DFT results

With DFT-r2SCAN, we obtain for SnSi3 [Pmn21, No. 31] ([010]–[100] shear strain: +3.6%) a strain energy per atom of 3.750 meV/atom and a shear stress of 1.430 GPa.
Calculations on PtNa2H4 [I4/mmm, No. 139] (-3% (100) biaxial strain) with DFT-PBEsol yield a lattice parameter c of 6.447 angstrom, a mass per unit volume of 4.763 g cm⁻³, a mean nearest-neighbor separation of 1.871 angstrom, a smallest first-neighbour distance of platinum of 1.648 angstrom, a longest center-to-vertex distance in the Pt coordination polyhedron of 1.648 angstrom and a (100) out-of-plane strain of 1.496 %. In the lab, unstrained PtNa2H4 (I4/mmm) shows a = 5.274, c = 6.788 Å (powder diffraction).
Calculations on TaNb3Se8 [P2/m] with SevenNet-0 (machine-learned potential) yield a formation energy from the elements of -0.63 eV per atom.
Calculations on TiN [Fm-3m] (on the lattice of ZrN) with RPBE yield a bulk elastic modulus of 80 GPa. Experimentally, unstrained TiN (rock salt (B1), Fm-3m) has a bulk modulus of 288 GPa.
Calculations on Cu11Ag3Co2 [P3m1, No. 156] ([0001] axis strained uniaxially by -1.6%) with DFT (LDA) yield a lattice constant a of 2.592 angstrom, a lattice parameter c of 32.64 angstrom, a mass per unit volume of 9.973 g cm⁻³, a mean nearest-neighbor separation of 2.485 angstrom, a smallest first-neighbour distance of copper of 2.437 angstrom and a longest center-to-vertex distance in the Cu coordination polyhedron of 2.671 angstrom.
With PW91, we obtain for Zn3Mn [Pm-3m, No. 221] (fixed MnNi3 cell) a net spin moment of 0.43 μ_B/atom.
With DFT-PBE, we obtain for Zn3LaSi2 [P6/mmm, No. 191] (remark: without LO-TO splitting) a maximum zone-center phonon frequency (no LO-TO splitting) of 314 cm⁻¹.
Calculations on Ge2Sc2S2Te3 [Cm] (at 6 GPa) with DFT-r2SCAN yield a CBM effective mass of 0.48 m_0.
Calculations on SiGe [Imm2, No. 44] with DFT-r2SCAN yield a speed of sound (shear waves, polycrystal) of 4.017 km/s and a Debye temperature (elastic) of 476.0 K.
With Stillinger-Weber (force field), we obtain for Cd5STe4 [R3m, No. 160] a volume per atom of 32.0 A^3/atom.
With MACE-MPA-0 (machine-learned potential), we obtain for TiPbBa2O6 [P4/mmm, No. 123] an elastic stiffness constant C44 of 66.12 GPa.
Calculations on wurtzite CdSe [P63mc] (-0.8% biaxial strain in the (0001) plane) with DFT-PBEsol yield a lattice constant a of 4.274 angstrom, a lattice parameter c of 7.082 angstrom, a mass per unit volume of 5.674 g cm⁻³, a mean nearest-neighbor separation of 2.628 angstrom, a smallest first-neighbour distance of selenium of 2.628 angstrom and a longest center-to-vertex distance in the Se coordination polyhedron of 2.637 angstrom. Experimentally, unstrained CdSe (P63mc) has a = 6.05 Å. Experimentally, unstrained CdSe (hexagonal, P63mc) has a density of 5.68 g/cm³ (single crystal, 293 K).